Computed values

FeSe (iron monoselenide) [P4/nmm], 2D form, 2 layers thick by DFT (LDA) (remark: doubtful) => work function 4.39 eV; vs expt.: FeSe (P4/nmm): work function 5.05 eV (on the (001) face, by laser photoemission, on a cleaved crystal)